Benchmark for C5H9ClN6O2 (P21)

Volume: calculated: r2SCAN+rVV10 9.99 Å³/atom | experiment: 10.44 Å³/atom (173 K, diffraction)